We ran DFT (PBEsol) on As2Sb2SeSTe4 in Imm2, #44 and found that its volume is 26 Å3/atom. When Ni9Al3C in P4/mmm, #123 (external pressure of 6 GPa) is calculated with DFT (PBE), the volume is 11 Å3/atom. We ran SevenNet-l3i5+D3(BJ) (machine-learned potential) on ordered Sn0.25Ge0.625Si0.125 in Aem2, #39 and found that its volume is 25 Å3/atom. We ran PBE+U on GdNi2Ga9 in P6/mmm and found that its volume is 18 Å3/atom. When CSi2O6 in C222 is calculated with DFT (PBEsol), the volume is 12 Å3/atom. We ran PET-OMAD-S+D3(BJ) (machine-learned potential) on Ga3Al4As7 in R3m, #160 (ordering with R3m symmetry, 14% of pairs unlike) and found that its volume is 22 Å3/atom. When NbZrN2 in P4/mmm, #123 is calculated with PET-OMAD-S (machine-learned potential), the volume is 11 Å3/atom. Experiment gives PdPb2 (I4/mcm) a volume of 22.95 Å³/atom (diffraction). When PdPb2 in I4/mcm is calculated with DFT (PBE), the volume is 24 Å3/atom. When SnSi3CGe3 in Amm2, #38 is calculated with PET-OMat-S (machine-learned potential), the volume is 19 Å3/atom. We ran GFN1-xTB (tight binding) on ordered W0.5Mo0.5Se2 in P-3m1, #164 (uniaxial strain ε = -0.5% along [11-20]) and found that its volume is 19 Å3/atom. We ran MACE-MPA-0+D3(BJ) (machine-learned potential) on Li2TaNbO6 in R3 (at 6 GPa) and found that its volume is 10 Å3/atom. We ran rSCAN on Ru4CSi3 in R3 and found that its volume is 13 Å3/atom. We ran DFT (PBEsol) on HgTe2I in Pmma, #51 and found that its volume is 32 Å3/atom. We ran SevenNet-0 (machine-learned potential) on ordered AlAs0.5Sb0.5 in R3m, #160 (under biaxial strain of +0.8% in the (10-10) plane) and found that its volume is 27 Å3/atom. When PbSn2O3 in P4/nmm, #129 (uniaxial strain ε = -0.75% along [001]) is calculated with rev-vdW-DF2, the volume is 19 Å3/atom. We ran SevenNet-l3i5 (machine-learned potential) on Ba2ScTaO6 in P4/mmm, #123 and found that its volume is 14 Å3/atom. When SnNbMoSe6 in P3m1, #156 is calculated with rev-vdW-DF2, the volume is 23 Å3/atom. Experiment gives unstrained ZnO (P63mc) a volume of 11.90 Å³/atom (293 K, diffraction). When rock-salt zinc(II) oxide in Fm-3m, #225 (under biaxial strain of +1% in the (111) plane) is calculated with SevenNet-l3i5 (machine-learned potential), the volume is 10 Å3/atom. When ordered Sn0.25Si0.75 in R3m, #160 is calculated with PET-OMAD-S (machine-learned potential), the volume is 23 Å3/atom. We ran DFT (PBE) on ordered Ge0.6Si0.4 in R3m, #160 and found that its volume is 23 Å3/atom. When VMoN2 in P-3m1, #164 is calculated with PET-OMat-S (machine-learned potential), the volume is 9 Å3/atom. Measurements on unstrained Na2MoO4 (Fd-3m) find a volume of 13.50 Å³/atom (298 K, diffraction). We ran LAK on α-sodium molybdate (uniaxial strain ε = +0.5% along [001]) and found that its volume is 13 Å3/atom. As measured, unstrained KLaO2 (R-3m) has a volume of 18.49 Å³/atom (diffraction). We ran DFT-LDA on KLaO2 in R-3m, #166 (under biaxial strain of +2.4% in the (10-10) plane) and found that its volume is 18 Å3/atom. When Zn5Ga in P-6m2, #187 is calculated with WC, the volume is 14 Å3/atom. In experiments on unstrained MgO (Fm-3m), the volume is 9.34 Å³/atom (diffraction). When h-BN-type magnesia (uniaxial strain ε = +2.25% along [0001]) is calculated with AM05, the volume is 12 Å3/atom. When K2HgTiTe4 in I-42m, #121 is calculated with DFT (PBE), the volume is 35 Å3/atom. We ran DFT (PBEsol) on Pb2LuNbO6 in Fm-3m and found that its volume is 14 Å3/atom. When NbVW2 in P2/m, #10 (ordering with P2/m symmetry, 50% of pairs unlike) is calculated with SevenNet-l3i5 (machine-learned potential), the volume is 16 Å3/atom. When L12 AuAg3 in Pm-3m is calculated with PET-OMat-S (machine-learned potential), the volume is 18 Å3/atom. We ran SevenNet-l3i5 (machine-learned potential) on ordered Sn0.5Si0.5O2 in Cmmm, #65 (under biaxial strain of -2% in the (001) plane) and found that its volume is 10 Å3/atom. Experimentally, AlCu (C2/m) has a volume of 14.03 Å³/atom (diffraction). When eta2-AlCu is calculated with DFT-LDA, the volume is 13 Å3/atom. We ran SevenNet-0 (machine-learned potential) on γ-Nb4N3 in I4/mmm (+2% biaxial strain in the (001) plane) and found that its volume is 13 Å3/atom.